First-principles data

Within r²SCAN, theta-Al2O3 in C2/m (-4.5% biaxial strain in the (001) plane) is found to have a volume of 8.8 Å³ per atom. Experimentally, unstrained Al2O3 (C2/m) has a volume of 9.37 Å³/atom (diffraction).

Within HSE, H4ScNF4 in I4/mcm is found to have a computed band gap of 8.22 eV.

Within r²SCAN, rhombohedral LaSbSc2O6 in R32 (P = 16 GPa) is found to have a change in volume of -8.231 %.

trigonal La2Au2GeIn in P3m1 was studied in PET-MAD-S 1.6 (machine-learned potential), where its formation energy equals -0.85 eV per atom.

tetragonal SrTiO3 in P4mm was studied in GGA-PBE, where its formation energy equals -3.14 eV per atom. As measured, SrTiO3 (cubic, Pm-3m) has a formation enthalpy of -1684 kJ/mol.

rhombohedral GaTaCGe in R3m (at the lattice parameters of GaVCGe) was studied in GGA-PBEsol, where its density of states within about 0.2 eV of the Fermi level equals 0.546 states/eV per atom and its mean Fermi velocity equals 4.471 10⁵ m/s.

InBNP in P3m1 was studied in PBE+D3 (remark: doubtful), where its shear modulus (Hill average) equals 76.94 GPa, its Young's modulus (Hill average) equals 192.9 GPa, its elastic constant C11 equals 240.3 GPa, its elastic constant C12 equals 67.67 GPa, its elastic constant C13 equals 52.58 GPa and its elastic constant C33 equals 362.0 GPa.

Within GLLB-SC, cubic Ge5SiN8 in F-43m (uniaxially strained by +4.5% along [111]) is found to have a computed smallest direct gap of 3.061 eV.

ScMoN3 in P4mm was studied in PET-OMat-S (machine-learned potential), where its volume equals 13.4 Å³ per atom.

Within PET-OMat-S (machine-learned potential), Sn2SeTe in R-3m (+6.75% shear strain between [1-100] and [0001]) is found to have an energy relative to the unstrained cell of 17.62 meV/atom and a shear stress of 2.833 GPa.

Pt3Cd3Sn2 in Pm was studied in PET-OMAD-S (machine-learned potential) (remark: without LO-TO splitting), where its highest zone-center phonon frequency equals 188 cm⁻¹.

Within GGA-PBEsol, tetragonal LaCuHf2O6 in P4/mmm is found to have a computed band gap of 0.71 eV.